formula; space group; system; theory; remark; result; measured
AlPS4; P-42c; +2% biaxial strain in the (001) plane; PBE+D3(BJ); -; volume 24 Å³ per atom; unstrained AlPS4 (P222): volume = 23.99 Å³/atom (diffraction)
Cs3BiCl6; Fm-3m; -; DFT (PBEsol); -; "density 3.359 g/cm³; mean distance to the nearest neighbour 3.034 Å; lattice constant a 11.75 Å; mean distance from the Bi site to its 6 nearest neighbours 2.690 Å"; Cs3BiCl6 (C2/c): density = 3.64 g/cm³ (298 K)
Cd3Mg2O5; Imm2; -; DFT (PBEsol); doubtful; hole mass (harmonic mean over directions) 0.560 m_e; -
Li2HN; R3m; -; r²SCAN+rVV10; -; volume 8 Å³ per atom; -
SnSi5C4Ge2; R3; -; DFT (r2SCAN); -; calculated smallest direct gap 0.959 eV; -
ZrVP; Pnma; -; DFT (PBE); -; net magnetic moment 0.0 μB per atom; -
Ti3Zr2Hf2N7; R3m; (0001) in-plane biaxial strain of -0.75%; r²SCAN+rVV10; -; calculated band gap 0.0 eV; -
MnP-type FeAs; -; (010) in-plane biaxial strain of -2.4%; DFT (LDA); -; net magnetic moment 0.0 μB per atom; -
ZrNBr; -; sheet, -1% biaxial strain in its plane; DFT (LDA); without LO-TO splitting; highest zone-center phonon frequency 686 cm⁻¹; -
Th3Al2; P4/mbm; -; PET-MAD-S 1.6 (machine-learned potential); -; lowest optical phonon at the zone centre (negative if imaginary) 47.32 cm⁻¹; -
AlInO3; R32; (11-20) in-plane biaxial strain of -0.75%; DFT (PBE); -; "energy relative to the unstrained cell 1.327 meV/atom; mean in-plane stress, positive in tension -2.397 GPa"; -
Sr2TiPbO6; Amm2; -; DFT (r2SCAN); doubtful; hole mass (harmonic mean over directions) 0.777 m_e; -